formula & space group & case & method & remark & result & measured \\
\hline
B1 silicon carbide & - & +2% (001) biaxial strain & PET-MAD-S 1.6 (machine-learned potential) & - & lowest zone-center optical phonon frequency (negative if imaginary) 270.1 cm⁻¹ & - \\
AgInBi2 & Immm & - & GGA-PBE & - & E_form 0.1 eV per atom & - \\
anatase TiO2 & I41/amd & - & GGA-PBEsol & - & calculated band-gap energy 2.1 eV & band gap = 3.2 eV (anatase, bulk value) \\
trigonal ordered Hg0.5Zn0.5S0.5Te0.5 & P3m1 & - & revPBE & without LO-TO splitting & highest Γ-point phonon frequency 296 cm⁻¹ & - \\
NaBiS2 & R-3m & +0.8% biaxial strain in the (0001) plane & GGA-PBE & - & electron effective mass 0.25 m_0 & - \\
orthorhombic PtCoFe2 & Amm2 & - & GGA-PBEsol & - & magnetization M 1.9 μB/atom & - \\
rhombohedral Al4IrPt3 & R3 & -2% uniaxial strain parallel to [0001] & revPBE & - & density of electronic states g(E) within roughly 0.2 eV on either side of the Fermi level 0.428 states/eV per atom & - \\
L12 Rh3Th & - & - & DFT-LDA & - & c44 101.2 GPa; VRH Poisson's ratio 0.308; longitudinal wave velocity of the polycrystalline aggregate 4.932 km/s; transverse sound velocity vt of the polycrystalline aggregate 2.596 km/s; Debye temperature ΘD from the average sound velocity 339.6 K & - \\
hexagonal magnesium oxide (MgO) & P63mc & - & TPSS & - & mean atomic volume 12 A^3/atom & MgO (Fm-3m): volume = 9.33 Å³/atom (298 K, diffraction) \\
rhombohedral scandium aluminate (ScAlO3) & R3c & - & rSCAN & - & mean atomic volume 10 A^3/atom & ScAlO3 (Pnma): volume = 9.30 Å³/atom (293 K, diffraction) \\
CeB6 & Pm-3m & +1% uniaxial strain along [111], other dimensions held & DFT-LDA & - & magnetization M 0.1 μB/atom & - \\
tetragonal tin disulfide (SnS2) & I-42d & - & PBEsol+SOC & - & calculated min. direct gap 1.841 eV & SnS2 (P-3m1): smallest direct gap = 2.88 eV (optical measurement) \\
trigonal ordered ZnS0.5Se0.5 & P3m1 & - & rev-vdW-DF2 & - & calculated density 4.217 g/cm³; mean distance to the closest neighbouring atom 2.338 Å; a-axis lattice constant 3.952 Å; c-axis lattice parameter 21.12 Å; first-shell ⟨d⟩ at the Zn site 2.586 Å & - \\
trigonal TiGeC2 & P3m1 & - & GGA-PBEsol & - & mean atomic volume 12 A^3/atom & - \\
trigonal ordered BeCdSe1.5Te0.5 & P3m1 & - & GGA-PBEsol & without LO-TO splitting & highest Γ-point phonon frequency 531 cm⁻¹ & - \\
HfZr3CN3 & R3m & - & GGA-PBE & - & a-axis lattice constant 3.260 Å; c-axis lattice parameter 32.00 Å; calculated density 8.563 g/cm³; mean distance to the closest neighbouring atom 2.284 Å; d_min(N–first shell) 2.261 Å; distance from nitrogen to the furthest atom in its first coordination sphere 2.368 Å & - \\